Crystal, Symmetry, Case, lab value, Functional, Remark, Result
Hf3Si2, P4/mbm, "Pb_Hf center (6-fold site), 1 in every 18 substituted", -, r2SCAN meta-GGA, -, average DOS within approximately ±0.4 eV of the Fermi level 0.544 states/eV per atom
Y2ZnAl, P4/mmm, "(110) surface, 7.5 Å film", -, DFT (PBEsol), -, surface formation energy 1.2 J/m2
WAlO4, Cmmm, "La_W center, 1 in every 4 substituted", -, r2SCAN meta-GGA, -, substitution energy -2.3 eV
Cu2HgGeS3Te, Cm, "(010)-oriented surface, slab thickness = 11.9 Å", -, optB88-vdW, doubtful: it includes the strain energy of another functional's geometry, surface formation energy 0.5 J/m2
Ba4Ag2O, P21/m, -, -, DFT (PBEsol), -, average DOS within approximately ±0.4 eV of the Fermi level 0.711 states/eV per atom
SrPdSb, I41md, -, -, DFT (PBEsol), without LO-TO splitting, maximum zone-center phonon frequency (no LO-TO splitting) 202 1/cm
SrPbSe2, R-3m, "(11-20)-oriented surface, slab thickness = 4.4 Å", -, DFT-LDA, doubtful: it includes the strain energy of another functional's geometry, surface formation energy 0.5 J/m2
TaTe2, R3m, -, -, r2SCAN+rVV10, doubtful: it includes the strain energy of another functional's geometry, heat of formation -0.4 eV/atom
Sc3CAs, Cmcm, "(100)-oriented surface, slab thickness = 5.3 Å", -, SOGGA, -, WF 3.0 eV
Engel's salt (KMgH9C2O10), -, "neutral V_O center (site 4 of 5), simulation box of 46 atoms", -, HSE06 hybrid DFT, -, calculated widest gap in the density of states around E_F 5.229 eV; calculated electronic gap between occupied and empty levels 5.229 eV
zinc-blende ZnS, -, "Mn_Zn center, 1 in every 16 substituted", "undoped ZnS (sphalerite, F-43m): band gap 3.6 eV", r2SCAN+rVV10, -, calculated widest gap in the density of states around E_F 2.435 eV; calculated electronic gap between occupied and empty levels 2.435 eV
Ti8Nb, I4/mmm, "(110) surface, 6.1 Å film", -, HSE06 hybrid DFT, doubtful: it includes the strain energy of another functional's geometry, surface formation energy 1.8 J/m2
Cu3Sn, P63/mmc, "(11-20)-oriented surface, slab thickness = 8.2 Å", -, DFT-LDA, doubtful: it includes the strain energy of another functional's geometry, surface formation energy 1.6 J/m2
Mg15Y, P-6m2, "Pb_Mg center (site 1 of 5), 1 in every 45 substituted", -, r2SCAN meta-GGA, -, average DOS within approximately ±0.4 eV of the Fermi level 0.461 states/eV per atom
In3Se4, R-3m, "Ti_In center (3-fold site), 1 in every 12 substituted", -, DFT-LDA, doubtful: it includes the strain energy of another functional's geometry, substitution energy -1.1 eV
Ba6Cu3Al2Ga19, P1, close pair, -, HSE12s, doubtful: it includes the strain energy of another functional's geometry, energy change ΔE on forming the pair from isolated defects 0.149 eV
Ba4Au3, R-3m, -, -, r2SCAN+rVV10, -, V/N 35 Å³ per atom
La5Pt2, C2/c, "(001)-oriented surface, slab thickness = 3.6 Å", -, r2SCAN meta-GGA, -, surface formation energy 0.9 J/m2
Hg3S2Se, P3m1, "(11-20) surface, 8.4 Å film", -, DFT-LDA, "doubtful: the cells may differ in a second way, such as a distortion that only some of them made, so their differences needn't come from the stated change", VBM depth below vacuum 5.7 eV
2H delafossite CuAlO2, -, "Pt_Cu center, 1 in every 8 substituted", -, r2SCAN meta-GGA, -, "unit-cell parameter a 2.837 Å; c lattice constant 11.43 Å; doped-site bond distance d_avg, averaged over the 2 nearest neighbours 1.994 Å; per-atom volume change ΔV/V_0 0.601 %"
HfSn2PtSe8, -, "Sb_Sn center (site 2 of 2) in a sheet, 1 in every 6 substituted", -, MACE-MPA-0+D3(BJ) (machine-learned potential), -, substitution energy 0.5 eV
WMo, Amm2, "(010)-oriented surface, slab thickness = 4.4 Å", -, r2SCAN+SOC, -, surface formation energy 3.1 J/m2
Li2Sb, P31c, "Cu_Li center (13-fold site), 1 in every 36 substituted", -, HSE06 hybrid DFT, -, calculated electronic gap between occupied and empty levels 0.000 eV
HfMn2Pt9, P4/mmm, "Ag_Pt center (site 4 of 4), 2.78% Ag substitution", -, DFT (PBEsol), -, average DOS within approximately ±0.4 eV of the Fermi level 0.657 states/eV per atom; DOS spin polarization near E_F 32.59 %; M_tot per cell 33.48 Bohr magnetons; highest spin moment of any atom 3.826 Bohr magnetons
Rh9Co2Zn, P4/mmm, "neutral O interstitial, 48-atom cell", -, HISS, -, highest spin moment of any atom 2.543 Bohr magnetons
SrCa5V4O14, Amm2, -, -, PBEsol+DMFT, -, calculated electronic band gap 0.0 eV
Pb2HgO2Cl2, C2/m, "(110)-oriented surface, slab thickness = 11.0 Å", -, DFT (PBEsol), -, VBM depth below vacuum 6.1 eV
AgAlS2, P3m1, "Ta_Ag center, 1 in every 9 substituted", "undoped AgAlS2 (I-42d): band gap 3.13 eV (single crystal, room-temperature gap)", DFT (PBEsol), "doubtful: the moment doesn't fit the electron count, so bands are partly filled on this k-mesh", calculated widest gap in the density of states around E_F 0.949 eV; calculated electronic gap between occupied and empty levels 0.000 eV
Ti2PtSi2, P4/mbm, "(100)-oriented surface, slab thickness = 12.4 Å", -, DFT (PBEsol), -, average DOS within approximately ±0.2 eV of the Fermi level 0.765 states/eV per atom
Rb3K2CuAsP, R3m, -, -, r2SCAN+D4+SOC, doubtful, hole effective mass (harmonic mean over directions) 1.445 m_0
SrMg2N2, P4mm, "Cu_Mg center, 12.5% Cu substitution", -, r2SCAN meta-GGA, -, M_tot per cell 1 Bohr magnetons; highest spin moment of any atom 0.299 Bohr magnetons
Ti2CoCu, Fm-3m, "Ni_Cu center, 1 in every 8 substituted", -, r2SCAN meta-GGA, -, average DOS within approximately ±0.4 eV of the Fermi level 1.099 states/eV per atom